Calculated properties

compound, symmetry, case, functional, remark, result, observed
GaIn4N5, Imm2, -, PBEsol, -, V/N 14.6 A^3/atom, -
Ni2AgAu, #10, -, r2SCAN, without LO-TO splitting, highest Γ-point phonon frequency 240 cm^-1, -
PtGe, #129, -, BLYP, -, V/N 18.1 A^3/atom, PtGe (Pnma): volume 16.14 Å³/atom (diffraction)
Zr3V3SiAs2, #189, on the lattice of Zr3Ti3SiAs2, HSE06, -, net magnetization 0.56 μB/atom, -
Hf2N, #58, -, HSE06, -, V/N 15.4 A^3/atom, -
GeS2, #152, +0.75% biaxial strain in the (0001) plane, PBEsol, -, lowest ω_opt(Γ) (< 0 if imaginary) 45.11 cm^-1, -
HfTe, I41md, -, HSE12s, -, V/N 23.3 A^3/atom, -
TiNi5, Cmmm, -, EAM (force field), -, bulk modulus 158 GPa, -
NbAu5, #65, -, r²SCAN+rVV10, -, DOS within ~0.2 eV of EF 0.799 states/eV per atom, -
Bi2O2Te, #69, -, PBEsol, -, theoretical density 9.645 g cm⁻³; mean nearest-neighbour distance 2.549 Å; mean nearest-neighbour (NN) distance of tellurium for a coordination number of 20 3.646 Å, -
MgCu2SiSe4, #31, -1.2% uniaxial strain along [010], HSE06, -, calculated band gap Eg 2.14 eV, -
LaRhSi, P4/nmm, -, PBEsol, -, E_form -0.97 eV per atom, -
CuAlTe2, #6, -, PET-OMAD-S+D3(BJ) (machine-learned potential), doubtful, V/N 23.0 A^3/atom, -
ZrIr2In, #139, -, PBEsol, -, lowest ω_opt(Γ) (< 0 if imaginary) 127.5 cm^-1; phonon-limited in-plane resistivity ρab at room temperature 32.52 μΩ·cm; c-axis ρe-ph at room temperature 3.365 μΩ·cm; electron-phonon coupling constant λ 0.182; electron MFP at room temperature 18.94 nm, -
NiIn2S4, #12, -, r²SCAN+rVV10, -, average electron effective mass 0.21 m0, -
ordered BeGe0.5Si0.5As2, #82, -, PBEsol, -, calculated band gap Eg 0.50 eV, -